Simulation summary

crystal	symmetry	system	lab value	theory	remark	result
Fe₃Co₂Ni	Cmmm, orthorhombic	(001) plane strained biaxially by +2%, remaining dimensions unchanged	-	EAM (force field)	doubtful: it relaxed to a cell whose proportions differ from the given one's by over 8%	strain energy 9.587 meV atom⁻¹; avg. in-plane stress (+ = tension) 6.521 GPa
HfZr4N5	R-3m	-2% biaxial strain in the (0001) plane	-	DFT-PBE	-	average DOS within approximately ±0.2 eV of the Fermi level 0.341 states/eV per atom; strain energy 14.09 meV atom⁻¹; avg. in-plane stress (+ = tension) -9.377 GPa
RuIr3O8	C2/m	-	-	TPSS	-	average DOS within approximately ±0.4 eV of the Fermi level 0.467 states/eV per atom
In₂AlN₃	P3̄m1, trigonal	at p = 8 GPa	-	GW (G₀W₀@PBE)	-	calculated Eg (direct) 1.962 eV
sodium monosilicide	C2/c, monoclinic	under biaxial strain of +0.8% in the (001) plane	NaSi (C2/c): a = 12.17, b = 6.55, c = 11.15 Å (powder XRD, on the paper's own axes)	DFT-PBEsol	-	cell parameter a 11.98 Å; lattice parameter b 6.436 Å; cell parameter along the c axis 10.90 Å; theoretical density 1.826 g cm⁻³; nearest-neighbor distance averaged over all atoms 2.656 Å; shortest Si–X distance (X in the first shell) 2.389 Å
Sc₄Y₃N₇	C2/m, monoclinic	lattice parameters set to Sc₄In₃N₇ values	-	DFT-PBEsol	-	average DOS within approximately ±0.4 eV of the Fermi level 0.053 states/eV per atom
Pt₃S₂Se₄	P3̄m1, trigonal	under uniaxial strain of -0.75% in the [112̄0] direction	-	optB88-vdW	doubtful	average DOS within approximately ±0.2 eV of the Fermi level 0.159 states/eV per atom
Sc2InN3	Immm	-3.6% uniaxial strain along [100]	-	DFT-PBE	-	harmonic average of the effective mass of holes over crystal directions 0.548 m₀; strain energy 17.47 meV atom⁻¹; stress along the uniaxial loading direction (positive for tension) -13.29 GPa
iron platinum	Pm3̄m, cubic	-	FePt (L1_0, P4/mmm): saturation moment per atom = 1.7 μB (approximate value, magnetometry)	DFT (r2SCAN)	not the ground state	magnetization M 1.78 Bohr magnetons per atom
α-manganous sulfate	-	uniaxial strain ∥ [010]: +2.4%, transverse dimensions constant	-	DFT-PBE	-	magnetization M 0.83 Bohr magnetons per atom
HgZnGa₄S₈	C2, monoclinic	at p = 1.5 GPa	-	DFT (r2SCAN)	-	electron effective mass 0.22 m₀
copper	-	-	volume = 11.81 Å³/atom (diffraction)	vdW-DF2	-	cell volume per atom 12.9 Å³/atom
MgCdZn₂Se₄	Cm, monoclinic	-	-	DFT-PBEsol	-	theoretical density 4.889 g cm⁻³; nearest-neighbor distance averaged over all atoms 2.485 Å; cell parameter a 15.17 Å; lattice parameter b 4.111 Å; cell parameter along the c axis 7.157 Å; conventional-cell β 117.4 °
TaCrP	Pnma, orthorhombic	-	-	DFT-PBE	-	calculated E_CBM − E_VBM over the mesh k-points only (may exceed the true Eg, taken as 0 if below 0.1 eV) 0.00 eV
Cs₂SnBr₃I₃	R3m, rhombohedral	under biaxial strain of +1% in the (112̄0) plane	-	DFT-PBEsol	-	harmonic average of the effective mass of holes over crystal directions 0.617 m₀; strain energy 0.450 meV atom⁻¹; avg. in-plane stress (+ = tension) 0.199 GPa
Ti3VO8	P-4m2	-	-	DFT-PBEsol	-	maximum atom-resolved spin moment 0.770 μ_B